## MgTi₂Co₂Ir₂Al (P-4m2, no. 115)
DFT (r2SCAN) results
mean atoms-in-molecules (AIM) charge on Mg: 1.59 e
mean atoms-in-molecules (AIM) charge on Ti: 1.49 e
mean atoms-in-molecules (AIM) charge on Co: -0.67 e
mean atoms-in-molecules (AIM) charge on Ir: -2.62 e
mean atoms-in-molecules (AIM) charge on Al: 1.99 e

## RbAmTe4 (P4/nbm)
r²SCAN+rVV10 results
spin polarization of the current: -18 %

## C₁₆H₁₅NO₃ (P-1, no. 2)
r²SCAN+rVV10 results
electron DOS effective mass: 11 m_0
conduction band effective density of states N_c at 300 K: 9.4e+20 per cm³
energy separation between the two lowest conduction bands: 0.00 eV
effective mass of holes: 36 m_0
density of states effective mass of holes: 13 m_0
effective DOS N_v (T = 300 K): 1.2e+21 per cm³

## Ta₂WTe₆ (C2/m, no. 12)
r²SCAN+rVV10 results
R at λ = 450 nm: 40 %
R at λ = 550 nm: 40 %
R at λ = 633 nm: 38 %
R at λ = 650 nm: 38 %

## GaUCl₆ (C2/m, no. 12)
r²SCAN+rVV10 results
electron occupation of the 3p subshell per chlorine atom: 5.2
chlorine 3p band centre (filled states only, valence band top at zero): -2.43 eV

## Sr₂PtIrN₂ (Pmmm, no. 47)
DFT (r2SCAN) results
mean atomic volume: 18.7 Å³/atom

## Ca₃Ni₄Si₄N₃ (I4/mmm, no. 139)
DFT (r2SCAN) results
nearest-neighbour bond length d(Si–N): 1.68 angstrom
nearest-neighbour bond length d(Ni–Si): 2.24 angstrom
nearest-neighbour bond length d(Ca–N): 2.38 angstrom

## Sr₂SnTeSe₅ (Cmc2₁, no. 36)
hybrid DFT (HSE06) results
calculated energy gap including spin-orbit interaction: 0.00 eV

## LuScS2Br2 (Pmm2)
r²SCAN+rVV10 results
effective electron mass in the a direction: 1.2 m_0
effective electron mass in the b direction: 1.5 m_0
c-axis electron effective mass: 3.6 m_0

## K3Ba2US6 (C2/m)
r²SCAN+rVV10 results
electron effective mass: 11.00 m_0

## BiPO4 (P21/m)
GW (G₀W₀@r²SCAN) results
calculated band gap E_g: 6.23 eV
observed: optical gap = 4.2 eV (from a Tauc plot for an indirect gap, at an unstated temperature, by diffuse reflectance, on a powder)

## CaIn₂P₂ (R-3m, no. 166)
r²SCAN+rVV10 results
nearest-neighbour bond length d(In–P): 2.61 angstrom
nearest-neighbour bond length d(Ca–P): 2.93 angstrom

## GdTc₃O₁₂ (R3c, no. 161), 155Gd Mössbauer spectrum
DFT (r2SCAN) results
isomer shift δ at the Gd site referred to a source embedded in SmPd₃: 0.56 mm/s
nuclear quadrupole coupling constant of gadolinium: 5.13 mm/s
electric field gradient V_zz at Gd: 11.7 ×10²¹ V/m²
asymmetry parameter of the electric field gradient at Gd: 0.00

## AgInGeSe₄ (I-4, no. 82)
r²SCAN+rVV10 results
electron DOS effective mass: 0.20 m_0
conduction band effective density of states N_c at 300 K: 2.2e+18 per cm³
energy separation between the two lowest conduction bands: 1.25 eV
effective mass of holes: 1.1 m_0
density of states effective mass of holes: 2.2 m_0
effective DOS N_v (T = 300 K): 8.2e+19 per cm³

## ordered LaGe₀.₇₅Si₀.₂₅ (Pmm2, no. 25)
DFT (r2SCAN) results
remark: metallic, and in good metals electrons carry most of the heat
K/G: 1.60
longitudinal elastic wave velocity (v_l): 4.47 km/s
shear sound velocity: 2.61 km/s
average sound velocity: 2.90 km/s
Debye temp.: 288 K
minimum lattice thermal conductivity κ_min: 0.60 W/m-K

## Co₂Pt₃Cu (P4/mmm, no. 123)
DFT (r2SCAN) results
Drude plasma energy ħΩ_p: 6.49 eV
v_F,rms: 5.73 ×10⁵ m/s
ρ_0 × λ: 8.08 ×10⁻¹⁶ Ω m²
ω_p,min: 5.73 eV
max. plasma freq.: 6.84 eV
resistivity × MFP along the best axis: 6.94 ×10⁻¹⁶ Ω m²

## Sr2LuSbO6 (R-3)
hybrid DFT (HSE06) results
calculated band gap E_g: 5.54 eV

## CrNi₇ (P4/mmm, no. 123)
DFT (r2SCAN) results
⟨V_Bader⟩(Cr): 9.6 Å^3
⟨V_Bader⟩(Ni): 10.9 Å^3

## NaCaTlPb (F-43m, no. 216)
DFT (r2SCAN) results
volume-specific absorption cross-section σ_abs/V of a small sphere in H₂O (400–700 nm): 45 μm²/μm³
volume-specific absorption cross-section σ_abs/V of a small sphere in H₂O (700–1350 nm): 1.4 μm²/μm³

## ErAsTe (Pnma, no. 62)
DFT (r2SCAN) results
mean atomic volume: 24.7 Å³/atom
observed: volume = 24.27 Å³/atom (153 K, diffraction)

## Tl₂SrThCl₈ (Pmmm, no. 47)
r²SCAN+rVV10 results
⟨V_Bader⟩(Tl): 30.1 Å^3
⟨V_Bader⟩(Sr): 19.2 Å^3
⟨V_Bader⟩(Th): 19.8 Å^3
⟨V_Bader⟩(Cl): 30.3 Å^3

## Li₂BaPa₂O₇ (I4/mmm, no. 139)
r²SCAN shifted to the HSE06 gap results
direct absorption onset at α = 1 μm⁻¹: 5.36 eV
calculated energy difference ΔE (absorption onset minus band gap): 0.34 eV
direct absorption onset at α = 10 μm⁻¹: 5.76 eV
coefficient of direct absorption for 589 nm light: 0.00 per μm
photovoltaic efficiency limit of a 0.5 μm film from direct optical transitions: 0.0 %

## Y₂Ni₂Pt₅Al (P4/mbm, no. 127)
DFT (r2SCAN) results
saturation magnetisation μ_0M_s: 0.040 T
DOS spin polarization at E_F: -14 %

## Cu5Si2S7 (Cc)
DFT (r2SCAN) results
CIE L*: 52
CIE a*: 3
CIE b*: -10
C*: 10

## Au₇In₂SnBi₂ (C2/m, no. 12)
DFT (r2SCAN) results
electron occupation of the 6p subshell per bismuth atom: 3.2
occupied Bi 6p band center relative to the Fermi level: -3.08 eV

## Ba₃CeMgS₆ (R-3c, no. 167)
r²SCAN+rVV10 shifted to the HSE06 gap results
n(E ⊥ c) at 589 nm: 2.60
index of refraction for c-polarized light (589 nm): 2.91

## C₉H₆N₂O₂S (P-1, no. 2)
r²SCAN+rVV10 results
formation energy: -0.18 eV/atom

## cubic perovskite RbZnF3 (Pm-3m)
r²SCAN+SOC results
spin splitting of the valence band: 0.00 meV
valence-band linear Rashba/Dresselhaus spin-splitting coefficient: 0.00 eV Å
spin splitting of the conduction band: 0.00 meV
spin-splitting parameter α of the conduction band: 0.00 eV Å

## Y₃BiSe₆ (Cmc2₁, no. 36)
r²SCAN+rVV10 results
⟨V_Bader⟩(Y): 15.5 Å^3
⟨V_Bader⟩(Bi): 26.6 Å^3
⟨V_Bader⟩(Se): 33.0 Å^3

## Ba2MgAu4Ga3 (P-4m2)
DFT (r2SCAN) results
Re ε_r at 633 nm wavelength: -9.7
ε_2 at 633 nm: 21

## Ni₂V₂O₇ (P2₁/c, no. 14)
r²SCAN+U results
mean atoms-in-molecules (AIM) charge on Ni: 1.42 e
mean atoms-in-molecules (AIM) charge on V: 2.28 e
mean atoms-in-molecules (AIM) charge on O: -1.06 e

## Fe2Pd6Zn (Fmmm)
DFT (r2SCAN) results
Drude plasma energy ħΩ_p: 3.60 eV
v_F,rms: 4.53 ×10⁵ m/s
ρ_0 × λ: 19.5 ×10⁻¹⁶ Ω m²
ω_p,min: 3.01 eV
max. plasma freq.: 4.36 eV
resistivity × MFP along the best axis: 14.3 ×10⁻¹⁶ Ω m²